CsCl-type HfCo | r2SCAN | formation energy from the elements -0.41 eV per atom; vs measured: formation enthalpy -85.7 kJ/mol (by direct synthesis calorimetry)
Ag2Se (Pnma) | r2SCAN+rVV10 | incompressibility 74 GPa
CsPb12 (I4/mmm) | r2SCAN with the coupling to phonons | electronic heat capacity coefficient γel (r2SCAN functional) 35.23 mJ/(mol K²)
Ba3Zn2Ga4 (P-6m2), (10-16) surface | r2SCAN+rVV10 | surface energy per unit area 0.76 J m-2
La3CuSiSe7 (P63) | phonons at Γ and the response to a field (r2SCAN+rVV10) | εs (AMSET input) 14.9 | polar phonon effective energy ħω_eff 23 meV
ordered In1.5Al0.5O3 (R-3) | PBEsol, with HSE06's band energies | momentum relaxation time τm for holes 6 fs | c-axis hole mobility (tetragonal, trigonal or hexagonal crystal) 3 cm² V⁻¹ s⁻¹ | μh (best axis, full matrix elements) 3 cm² V⁻¹ s⁻¹ | absolute value of the Seebeck coefficient S at p = 10¹⁸ cm⁻³ (p-type, same model) 730 uV/K | hole DOS effective mass from the HSE06 band structure 11.70 m_e | μe ⊥ c (tetragonal, trigonal or hexagonal) 400 cm² V⁻¹ s⁻¹
ordered Mg0.75Cd0.25O (Pmn21) | BSE on r2SCAN | O K-edge XLD 0.71 Mb | redshift of the first oxygen K-edge peak from the conduction band onset by the Bethe-Salpeter equation -0.6 eV
In2GeS(1 1 0) surface (I-42d) | r2SCAN+rVV10 | VBM depth below vacuum 5.02 eV
NaReF6 (P42/mcm) | HSE06 | calculated minimum direct band gap 1.93 eV
CaMgF4 (C2/c) | r2SCAN | optical permittivity ε_opt 2.08 | lowest zone-centre optical mode frequency 126 1/cm | ω_max(Γ) with LO–TO splitting 584 1/cm
Lu3Ir7B2 (R-3m) | r2SCAN | TDDFT reflectance at 58.4 nm 18.2 % | TDDFT reflectance at 30.4 nm 3.1 % | absorption length at 58.4 nm (TDDFT) 6.2 nm | absorption length at 30.4 nm (TDDFT) 10.6 nm
Cs2PSe5 (P-1) | r2SCAN+rVV10 | incompressibility 14 GPa
antiperovskite Sc3AlC (Pm-3m), (310) surface | r2SCAN | surface energy per unit area 1.90 J m-2
SrNi4Cu8 (I4/mmm) | r2SCAN | mean atomic volume 12.9 Å3/atom
NbAsO5 (C2/c) | BSE on r2SCAN | O K-edge XLD 2.16 Mb | redshift of the first oxygen K-edge peak from the conduction band onset by the Bethe-Salpeter equation 0.0 eV
Th2Ru2Pb (Cmmm) | rev-vdW-DF2 | formation energy from the elements -0.46 eV per atom